Simulation summary

cooperite (PtS), at 4 GPa; PW91; volume: 18.6 Å³/atom [expt.: PtS (P42/mmc) at ambient pressure: volume = 18.36 Å³/atom (diffraction)]
NaAg$_2$ (No. 227), +1.5% biaxial strain in the (001) plane; GGA-PBEsol; volume: 20.5 Å³/atom [expt.: unstrained NaAg2 (Fd-3m): volume = 20.72 Å³/atom (diffraction)]
Y$_2$C (No. 166); r²SCAN; volume: 23.2 Å³/atom [expt.: volume = 22.71 Å³/atom (diffraction)]
LaCuO$_2$ (No. 12); PBEsol+U; volume: 17.9 Å³/atom [expt.: LaCuO2 (R-3m): volume = 18.10 Å³/atom (diffraction)]
Rb (No. 229), at 4.5 GPa; AM05; volume: 50.7 Å³/atom [expt.: Rb (Im-3m) at ambient pressure: volume = 88.70 Å³/atom (90 K, diffraction)]
α-Ti (No. 194), at 5 GPa; SCAN; volume: 16.4 Å³/atom [expt.: Ti (P63/mmc) at ambient pressure: volume = 17.66 Å³/atom (diffraction)]
gray tin (Sn); GGA-PBEsol; volume: 35.0 Å³/atom [expt.: volume = 34.19 Å³/atom (diffraction)]
In2AlP2As (P3m1); GFN1-xTB (tight binding); volume: 24.5 Å³/atom